First-principles data

[PBE+D3(BJ)] GeSi₂O₆ [C222]: volume = 14.6 Å³ per atom
[PBE+D3(BJ)] HfCl₄ [P2/c], -2% [001] uniaxial strain: volume = 27.1 Å³ per atom; vs experimental value: unstrained HfCl4 (P2/c): volume = 27.35 Å³/atom (diffraction)
[PBE+D3(BJ)] orthorhombic tridymite (SiO₂) [C222₁]: volume = 14.3 Å³ per atom; vs experimental value: volume = 15.08 Å³/atom (diffraction)
[DFT-PBEsol] SnSi₇C₈ [R3m]: volume = 11.0 Å³ per atom
[DFT-PBE] HfZrO4 [P-4m2], -2% biaxial strain in the (001) plane: volume = 11.0 Å³ per atom
[DFT-PBE] CrTiCN [Pmmm], -1.2% biaxial strain in the (001) plane: volume = 9.2 Å³ per atom
[GFN1-xTB (tight binding)] Ti₂C [Fd3̄m], +0.8% isotropic strain within the (110) plane: volume = 12.8 Å³ per atom
[SevenNet-l3i5 (machine-learned potential)] SrMg2N2 [P4mm], -0.5% uniaxial strain along [100]: volume = 16.8 Å³ per atom
[SevenNet-0+D3(BJ) (machine-learned potential)] ScGa₂AlO₆ [Cm]: volume = 10.5 Å³ per atom
[rigid-ion Morse (force field)] BaCaZr₂O₆ [P4/mmm], under 2 GPa pressure: volume = 14.2 Å³ per atom
[DFT-PBEsol] spinel LiTi2O4 [Fd-3m], -0.75% biaxial strain in the (001) plane: volume = 10.3 Å³ per atom; vs experimental value: unstrained LiTi2O4 (Fd-3m): volume = 10.55 Å³/atom (diffraction)
[PBE+D3(BJ)] In₄Al₄NP₇ [Cm]: volume = 21.5 Å³ per atom
[PET-OMAD-S+D3(BJ) (machine-learned potential)] Hg₆S₅Se [P4̄m2]: volume = 25.1 Å³ per atom
[rigid-ion Morse (force field)] Mg₄Zn₃O₇ [R3̄m], +2.25% [0001] uniaxial strain: volume = 9.4 Å³ per atom
[PET-OMat-S (machine-learned potential)] LiLa₄AuO₈ [Cmmm]: volume = 14.9 Å³ per atom; vs experimental value: volume = 14.80 Å³/atom (diffraction)
[DFT-PBE] Ga₃Al₂P₅ [I4̄m2]: volume = 20.9 Å³ per atom
[PET-OMat-S (machine-learned potential)] RuCo₂ [Fm3̄m]: volume = 14.3 Å³ per atom
[DFT-PBEsol] CuGaSSe [Cc], under 8 GPa pressure: volume = 18.2 Å³ per atom
[PET-OMAD-S+D3(BJ) (machine-learned potential)] ZrGePbO6 [P2]: volume = 21.7 Å³ per atom
[rigid-ion Morse (force field)] Ba2SrTi3O9 [Amm2], -1.2% biaxial strain in the (001) plane (remark: doubtful): volume = 12.4 Å³ per atom
[MACE-MPA-0 (machine-learned potential)] Mn₃Fe₃Sn₂N₂ [P4̄m2]: volume = 12.0 Å³ per atom
[DFT-PBEsol] K₂TaNbO₆ [Pm], -1.5% isotropic strain within the (001) plane: volume = 12.6 Å³ per atom
[DFT-PBE] CoBC [P-6m2], at 6 GPa: volume = 7.5 Å³ per atom
[DFT-PBE] Ba2OTe [R-3m]: volume = 31.2 Å³ per atom; vs experimental value: Ba2OTe (P4/nmm): volume = 31.49 Å³/atom (200 K, diffraction)
[DFT-PBEsol] MnFeBi [P6̄2m]: volume = 16.5 Å³ per atom
[DFT-PBE] Sn₇Si [P3m1], -0.75% isotropic strain within the (101̄0) plane: volume = 34.1 Å³ per atom
[DFT (LDA)] zinc-blende InP [F4̄3m], -2% isotropic strain within the (001) plane: volume = 24.6 Å³ per atom; vs experimental value: unstrained InP (F-43m): volume = 25.03 Å³/atom (diffraction)
[DFT-PBE] AuSbSe2 [P3m1]: volume = 30.4 Å³ per atom
[SevenNet-0 (machine-learned potential)] NiPdGe [P4/nmm]: volume = 13.9 Å³ per atom
[WC] TaNbCo₆ [P4/mmm]: volume = 11.6 Å³ per atom
[MACE-MPA-0 (machine-learned potential)] MgZnO₂ [P4̄m2]: volume = 12.3 Å³ per atom
[EAM (force field)] Ni₃Fe [R3̄m], -1% [112̄0] uniaxial strain: volume = 10.7 Å³ per atom; vs experimental value: unstrained Ni3Fe (Pm-3m): volume = 11.14 Å³/atom (diffraction)